r²SCAN run on 2H-Ag(0001) slab, film 9.6 angstroms in thickness (remark: doubtful: it includes the strain energy of another functional's geometry) finished: surface energy = 0.89 J m-2 [lab value: Ag (Fm-3m): mean surface energy = 1.12 J/m² (solid at melting point)]
rev-vdW-DF2 run on triclinic CuSe₂O₅ [P-1, triclinic] finished: theoretical largest energy gap near the Fermi level = 1.443 eV, theoretical energy gap between occupied and unoccupied states = 0.504 eV
HSE06@PBE run on wurtzite ZnSe [P6₃mc, hexagonal] finished: theoretical band gap = 2.42 eV [lab value: band gap = 2.8 eV (wurtzite, 0 K, direct)]
r2SCAN+D3(BJ) run on rhombohedral La₂GeBr₂ [R-3m, rhombohedral], 2D sheet, number of layers: 1 finished: cleavage energy = 0.20 J m-2
PBEsol run on rhombohedral Al₄PAs₂Sb [R3m, rhombohedral], Ge-on-Sb substitution, 1 out of 4 (remark: doubtful: the moment doesn't fit the electron count, so bands are partly filled on this k-mesh) finished: net spin magnetisation per cell = 0.558 μ_B, largest atomic spin magnetic moment = 0.080 μ_B
r²SCAN run on orthorhombic MgGeN2 [Pna21], (100) surface, 13.7 Å film finished: theoretical Eg (direct) = 1.873 eV [lab value: MgGeN2 (Pna21): band gap = 4.28 eV (film, optical transmittance)]
PBE run on Sb, film, in (10-11) orientation,, thickness ≈ 11 Å, In substituted for the outermost Sb (remark: doubtful: a label or description may not fit the structure that was computed) finished: WF = 3.60 eV
PBE run on monoclinic Cs₆InAs₃ [P2₁/m, monoclinic], Cd-on-In substitution, 1 out of 4 finished: lattice parameter along the a axis = 10.88 Å, b = 6.453 Å, lattice constant c = 12.41 Å, ⟨d⟩ from the doped site to its 3 NNs = 2.700 Å, change in average atomic volume = -0.101 %
r²SCAN run on trigonal TaNbCN(11-20) slab [P3m1, trigonal], film 6.0 angstroms in thickness finished: DOS within ~0.2 eV of EF = 0.473 states/eV per atom
MACE-MPA-0 (machine-learned potential) run on anatase HfO₂ finished: cell volume per atom = 14.2 Å³ per atom [lab value: HfO2 (P21/c): volume = 11.53 Å³/atom (diffraction)]
MACE-MPA-0 (machine-learned potential) run on monoclinic VCrH [Cm, monoclinic] finished: cell volume per atom = 9.1 Å³ per atom
PBE run on monoclinic W₂MoS₆ [Cm, monoclinic], neutral O interstitial, supercell of 27 atoms finished: theoretical largest energy gap near the Fermi level = 0.830 eV, theoretical energy gap between occupied and unoccupied states = 0.830 eV
revPBE run on GaP finished: cell volume per atom = 21.7 Å³ per atom [lab value: volume = 20.24 Å³/atom (diffraction)]
PBE run on trigonal Cu₂Al₃ [P-3m1, trigonal], Hg-on-Al substitution (11-fold site), biaxial ε∥ = +1.6% on (0001), doping level 1/27 finished: DOS within ~0.4 eV of EF = 0.290 states/eV per atom
LDA run on TiTaSi4 [F222], (110) surface, 4.1 Å film finished: WF = 4.39 eV
PBEsol run on orthorhombic CoNiCu(100) slab [Imm2, orthorhombic], film 6.2 angstroms in thickness finished: average nearest-neighbour interatomic distance = 2.377 Å, geometric slab thickness excluding atomic radii = 4.958 Å, smallest interatomic separation = 2.298 Å
r²SCAN run on hexagonal PbBr₂ [P6₃mc, hexagonal], 2D sheet, 2-layer-thick film finished: electron affinity = 4.11 eV
PW91 run on TaWGe2Si2, (100) film, about 8 Å thick (on the ordered crystal's own axes) finished: WF = 4.33 eV
WC run on scheelite-type PbWO4 [I41/a], (001) surface, 11.9 Å film finished: IP = 6.98 eV
r2SCAN+rVV10 run on cubic RuTe₂ finished: theoretical band gap = 0.27 eV [lab value: band gap = 0.39 eV (single crystal, optical absorption)]
PBE run on CuPt-ordered Ga2AsSb [R3m], (11-20) surface, 6.3 Å film finished: IP = 4.65 eV
HSE06 run on trigonal ordered ZrS₁.₅Se₀.₅ [P3m1, trigonal], neutral Se-on-S antisite (site 1 of 3), supercell of 24 atoms finished: theoretical largest energy gap near the Fermi level = 1.028 eV, theoretical energy gap between occupied and unoccupied states = 1.028 eV
PBEsol run on Cu2AsBr [P3m1], (11-20) surface, 8.9 Å film finished: average nearest-neighbour interatomic distance = 2.317 Å, geometric slab thickness excluding atomic radii = 7.960 Å, smallest interatomic separation = 2.253 Å
PBEsol run on orthorhombic Fe₃CoB₄ [Amm2, orthorhombic], neutral B vacancy (site 1 of 3), 24-atom cell, chemical potentials of the pure elements finished: formation enthalpy = 1.52 eV